First-principles data

PBE run on CdCuO₂ (R3m), -0.5% uniaxial strain along [0001] finished: cell length a = 3.408 Å, lattice parameter c = 16.89 Å, density = 6.098 g/cm3, average distance from each atom to its closest neighbor = 2.036 Å, maximum first-shell Cu–neighbour separation r_max = 2.027 Å
PBE+D3(BJ) run on SnSSe (P-3m1), -2.4% biaxial strain in the (0001) plane finished: cell length a = 3.665 Å, lattice parameter c = 12.07 Å, density = 5.433 g/cm3, average distance from each atom to its closest neighbor = 2.617 Å, shortest Se–neighbor distance in the first coordination shell = 2.680 Å, maximum first-shell Se–neighbour separation r_max = 2.680 Å [measured: unstrained SnSSe (CdI2 type (C6), P-3m1): a = 3.716 Å]
r2SCAN run on maricite MnNaO₄P (remark: not the ground state) finished: cell length a = 10.50 Å, length of lattice vector b = 6.332 Å, lattice parameter c = 4.978 Å, density = 3.471 g/cm3, average distance from each atom to its closest neighbor = 1.736 Å, shortest P–neighbor distance in the first coordination shell = 1.530 Å [measured: a = 9.088, b = 6.904, c = 5.113 Å (diffraction, on the paper's own axes), density = 3.41 g/cm³ (natrophilite, single crystal)]
PBE+D3(BJ) run on BiClCuSb (P3m1), at 2 GPa finished: cell length a = 3.952 Å, lattice parameter c = 8.184 Å, density = 6.448 g/cm3, average distance from each atom to its closest neighbor = 2.529 Å, shortest Cl–neighbor distance in the first coordination shell = 2.355 Å, maximum first-shell Cl–neighbour separation r_max = 2.355 Å
rev-vdW-DF2 run on Ge₂O₅V₂ (P3̄m1) finished: cell length a = 2.882 Å, lattice parameter c = 14.99 Å, density = 5.041 g/cm3, average distance from each atom to its closest neighbor = 2.060 Å
PBE run on N₂ScY (P3m1), +1% uniaxial strain along [0001] finished: cell length a = 3.329 Å, lattice parameter c = 16.48 Å, density = 5.098 g/cm3, average distance from each atom to its closest neighbor = 2.347 Å, shortest N–neighbor distance in the first coordination shell = 2.315 Å, maximum first-shell N–neighbour separation r_max = 2.411 Å
PBE run on C₂HfSi (R3m), at 9 GPa finished: cell length a = 3.256 Å, lattice parameter c = 16.61 Å, density = 7.533 g/cm3, average distance from each atom to its closest neighbor = 1.947 Å, shortest Si–neighbor distance in the first coordination shell = 1.869 Å, maximum first-shell Si–neighbour separation r_max = 1.962 Å
r2SCAN run on NbO₈Ta₂Ti (Immm) finished: cell length a = 5.914 Å, length of lattice vector b = 6.802 Å, lattice parameter c = 6.869 Å, density = 7.580 g/cm3, average distance from each atom to its closest neighbor = 2.009 Å, shortest O–neighbor distance in the first coordination shell = 1.996 Å